Simulation summary

Calculations on Sr₂CaBr₆ [C2/m] (-0.75% uniaxial strain along [001]) with r2SCAN+D3(BJ) yield an energy relative to the unstrained cell of 0.240 meV/atom and a uniaxial stress, positive in tension of -0.250 GPa. With rMGGAC, we obtain for NbO [Pm3̄m] (-1.5% uniaxial strain along [111]) a computed band gap of 0.00 eV. In the lab, unstrained NbO (Pm-3m) shows a band gap of 0 eV (a metal, no gap). Calculations on CrHfF₆ [I4/mmm] (spins alternating (001) planes) with HSEsol yield a magnetic moment of 0.00 μB/atom. With r²SCAN, we obtain for ordered PbS₀.₅Te₀.₅ [R3m] (-0.5% biaxial strain in the (0001) plane) a lattice constant a of 4.401 Å, a lattice constant c of 86.94 Å, a density of 7.845 g/cm³, a mean distance to the nearest neighbour of 3.082 Å, a shortest distance from Te to its first shell of neighbours of 3.224 Å and a longest distance from Te to its first shell of neighbours of 3.232 Å. With r2SCAN+rVV10, we obtain for Ba₂VO₃H [Immm] (at 6 GPa) a magnetic moment of 0.00 μB/atom. With r2SCAN+D3(BJ), we obtain for PS₃F [Pc] a volume of 22.3 Å³/atom. Calculations on anatase-type SnO₂ with HSE (remark: doubtful: it includes the strain energy of another functional's geometry) yield an energy relative to the Pbca structure of 11.22 meV/atom. Calculations on ordered AgTe₀.₅S₀.₅ [Cmc2₁] with HSEsol yield a computed band gap of 0.00 eV. With r²SCAN, we obtain for TlInSe [C2/m] a formation energy of -0.42 eV/atom. With rVV10, we obtain for Hf3Fe4Sn [R-3m] a formation energy of -0.28 eV/atom. With HSE, we obtain for TaMo₁₅ [Pm3̄m] a density of states within about 0.4 eV of the Fermi level of 0.448 states/eV per atom, a shear modulus (Hill average) of 140.3 GPa, a Young's modulus (Hill average) of 361.8 GPa, an elastic constant C11 of 529.3 GPa, an elastic constant C12 of 164.4 GPa and a Poisson's ratio (Hill average) of 0.289. Calculations on PbMgSn2S4 [Cmmm] with GGA-PBEsol yield a volume of 22.6 Å³/atom.